DFT results

tetragonal GaInN2 (P-4m2, no. 115), +1.5% uniaxial strain along [001] by DFT (LDA) (remark: without LO-TO splitting) -> highest phonon wavenumber at q = 0 (without LO–TO splitting) 632 1/cm
tetragonal Ga2InSb3 (I-4m2, no. 119), -1.2% biaxial strain in the (100) plane by PET-OMAD-S+D3(BJ) (machine-learned potential) (remark: without LO-TO splitting) -> highest phonon wavenumber at q = 0 (without LO–TO splitting) 223 1/cm
tetragonal In2PAs (P-4m2, no. 115) by PET-OMAD-S (machine-learned potential) (remark: without LO-TO splitting) -> highest phonon wavenumber at q = 0 (without LO–TO splitting) 297 1/cm
cubic Hg3Ta (Pm-3m, no. 221) by SevenNet-0 (machine-learned potential) (remark: without LO-TO splitting) -> highest phonon wavenumber at q = 0 (without LO–TO splitting) 122 1/cm
monoclinic Pb3Ba3P4S16 (C2/m, no. 12) by PET-OMat-S (machine-learned potential) (remark: without LO-TO splitting) -> highest phonon wavenumber at q = 0 (without LO–TO splitting) 567 1/cm
GaAlPSb (P3m1) by MACE-MPA-0 (machine-learned potential) (remark: without LO-TO splitting) -> highest phonon wavenumber at q = 0 (without LO–TO splitting) 407 1/cm
In2GaSb3 (Imm2) by PET-OMAD-S+D3(BJ) (machine-learned potential) (remark: without LO-TO splitting) -> highest phonon wavenumber at q = 0 (without LO–TO splitting) 214 1/cm
B2 ruthenium aluminide (Pm-3m, no. 221), +2.4% uniaxial strain along [110], other dimensions held by DFT-PBE (remark: without LO-TO splitting) -> highest phonon wavenumber at q = 0 (without LO–TO splitting) 310 1/cm
monoclinic SnGeBi4Se8 (C2/m, no. 12) by DFT (LDA) (remark: without LO-TO splitting) -> highest phonon wavenumber at q = 0 (without LO–TO splitting) 181 1/cm
wurtzite cadmium telluride, +1.5% uniaxial strain along [1-100] by DFT (r2SCAN) (remark: without LO-TO splitting) -> highest phonon wavenumber at q = 0 (without LO–TO splitting) 142 1/cm; vs experiment: unstrained CdTe (F-43m): highest zone-centre phonon = 141 cm⁻¹ (Raman scattering)
WMoS4, sheet by Stillinger-Weber (force field) (remark: without LO-TO splitting) -> highest phonon wavenumber at q = 0 (without LO–TO splitting) 498 1/cm
BN, sheet, +3% biaxial strain in its plane by DFT-PBEsol (remark: without LO-TO splitting) -> highest phonon wavenumber at q = 0 (without LO–TO splitting) 1205 1/cm
trigonal ZnCdSe2 (P3m1, no. 156), +0.5% biaxial strain in the (0001) plane by Stillinger-Weber (force field) (remark: without LO-TO splitting) -> highest phonon wavenumber at q = 0 (without LO–TO splitting) 316 1/cm
hcp silver (P63/mmc, no. 194), -1.5% biaxial strain in the (0001) plane by PET-OMat-S (machine-learned potential) (remark: without LO-TO splitting) -> highest phonon wavenumber at q = 0 (without LO–TO splitting) 159 1/cm
delta-titanium hydride (Fm-3m, no. 225), -2.4% uniaxial strain along [111] by DFT-PBEsol (remark: without LO-TO splitting) -> highest phonon wavenumber at q = 0 (without LO–TO splitting) 1364 1/cm
NaAuSe (Cmme) by DFT-PBE (remark: without LO-TO splitting) -> highest phonon wavenumber at q = 0 (without LO–TO splitting) 268 1/cm
tetragonal NdLaK2O4 (I-4m2, no. 119) by MACE-MPA-0 (machine-learned potential) (remark: without LO-TO splitting) -> highest phonon wavenumber at q = 0 (without LO–TO splitting) 399 1/cm
trigonal CuAlTe2 (copper aluminum ditelluride) (P3m1, no. 156), +0.5% biaxial strain in the (0001) plane by DFT-PBEsol (remark: without LO-TO splitting) -> highest phonon wavenumber at q = 0 (without LO–TO splitting) 352 1/cm
Cd2SSe (R3m) by SevenNet-l3i5+D3(BJ) (machine-learned potential) (remark: without LO-TO splitting) -> highest phonon wavenumber at q = 0 (without LO–TO splitting) 257 1/cm
tetragonal CdMgTe2 (P4/mmm, no. 123), -1.5% uniaxial strain along [001] by DFT (LDA) (remark: without LO-TO splitting) -> highest phonon wavenumber at q = 0 (without LO–TO splitting) 189 1/cm
Cu3Sn (P63/mmc), +3% uniaxial strain along [1-100] by DFT (LDA) (remark: doubtful: the k-mesh, or the interpolation on it, may be too coarse; without LO-TO splitting) -> highest phonon wavenumber at q = 0 (without LO–TO splitting) 232 1/cm
Cs2LiLaI6 (Fm-3m) by DFT-PBE (remark: without LO-TO splitting) -> highest phonon wavenumber at q = 0 (without LO–TO splitting) 165 1/cm
orthorhombic HgZnSTe (Pmm2, no. 25), +3% shear strain between [100] and [001] by Stillinger-Weber (force field) (remark: without LO-TO splitting) -> highest phonon wavenumber at q = 0 (without LO–TO splitting) 419 1/cm
GaAs (F-43m), on the lattice of GaP by DFT-PBE (remark: without LO-TO splitting) -> highest phonon wavenumber at q = 0 (without LO–TO splitting) 295 1/cm; vs experiment: unstrained GaAs (F-43m): highest zone-centre phonon = 268.2 cm⁻¹ (far-infrared ellipsometry)